DFT results

Formula  Space group  System  Theory  Remark  Mean atomic volume [Å³/atom]  lab value
Cd2ZnS3  Cc  -  Stillinger-Weber (force field)  -  23.1  -
Ag6In2BiSb  P-6m2  -  DFT (PBEsol)  -  22.0  -
AlB4Sb3As2  R3m  -  PET-MAD-S 1.6 (machine-learned potential)  -  18.0  -
Ca$_{4}$GeSe$_{6}$Sn  C2/m, no. 12  -  HSE06 hybrid DFT  -  26.0  -
Cl$_{2}$NbS  C2, no. 5  -  rev-vdW-DF2  -  23.0  -
Cu$_{2}$GeHgTe$_{4}$  Fmm2, no. 42  -  PET-MAD-S 1.6 (machine-learned potential)  -  28.8  -
AgInMgRu  P-42m, no. 111  -  DFT (PBEsol)  -  16.6  -
Ni$_{5}$Sn$_{2}$  P4/mmm, no. 123  -  r2SCAN meta-GGA  -  13.9  -
N-Nb$_{2}$O$_{5}$  -  -  r2SCAN meta-GGA  -  14.1  Nb2O5 (C2/c): volume = 11.91 Å³/atom (diffraction)
CNb$_{3}$Sn  Cmcm, no. 63  biaxial ε$_{∥}$ = +2%, (100) plane  PET-OMat-S (machine-learned potential)  -  16.8  -
CsLaS$_{2}$  R-3m, no. 166  biaxial ε$_{∥}$ = +0.8%, (11-20) plane  r2SCAN meta-GGA  -  33.2  -
Ge$_{4}$SSe$_{2}$Te  P2/m, no. 10  external pressure of 1.5 GPa  DFT-LDA  -  21.2  -
CNa$_{4}$SSr  P-6m2, no. 187  -  DFT (PBEsol)  -  23.3  -
BO$_{3}$Rh  R-3c, no. 167  -  TM  -  9.1  -
TaTe2  Fmm2  -  r2SCAN+D3(BJ)  -  27.5  TaTe2 (C2/m): volume = 26.32 Å³/atom (diffraction)
BiP$_{2}$Y$_{3}$  P-3m1, no. 164  -  DFT (PBEsol)  -  24.4  -
MnPd  P4/mmm, no. 123  under uniaxial strain of +1.5% in the [001] direction  DFT (PBEsol)  -  14.1  unstrained MnPd (P4/mmm): volume = 14.84 Å³/atom (diffraction)
As$_{2}$CdK$_{4}$  R-3m, no. 166  -  HISS  -  38.9  volume = 38.42 Å³/atom (diffraction)
Tl2LiTiCl6  P-3m1  -  r2SCAN meta-GGA  -  25.4  -
Ge$_{6}$VZr$_{2}$  C222, no. 21  -  DFT (PBEsol)  -  16.5  -
Ba$_{2}$HO$_{3}$V  Immm, no. 71  external pressure of 3 GPa  DFT (PBEsol)  doubtful: it relaxed to a cell whose proportions differ from the given one's by over 8%  14.0  -
NbTaZr  P3m1, no. 156  biaxial ε$_{∥}$ = -3.6%, (0001) plane  TM  -  18.6  -
ScInO3  P63/mmc  -  DFT (PBEsol)  -  12.8  -
Al$_{2}$KO$_{6}$Ta  R-3, no. 148  -  BEEF-vdW  -  12.5  -
Ni$_{2}$Si$_{2}$Sr  I4/mmm, no. 139  -  vdW-DF3-opt2  -  16.5  -
GeO$_{8}$SiZr$_{2}$  I-4m2, no. 119  -  r2SCAN meta-GGA  -  11.4  -
Mn$_{5}$Ta$_{4}$Ti  P4/mmm, no. 123  -  HSE06 hybrid DFT  -  13.9  -
BiHfPd  P-62m, no. 189  -  DFT (PBEsol)  -  20.4  -
VPt3Zn2  P4/mmm  -1.6% biaxial strain in the (001) plane  r2SCAN meta-GGA  -  14.0  -
CoGeNb  Pnma, no. 62  under uniaxial strain of +1.5% in the [001] direction  r2SCAN meta-GGA  -  14.0  -
InTe2  Cmcm  -  HSE06+D3(BJ)  -  28.6  -
IrMn$_{3}$  I4/mmm, no. 139  biaxial ε$_{∥}$ = +1.2%, (001) plane  DFT (PBEsol)  -  11.5  -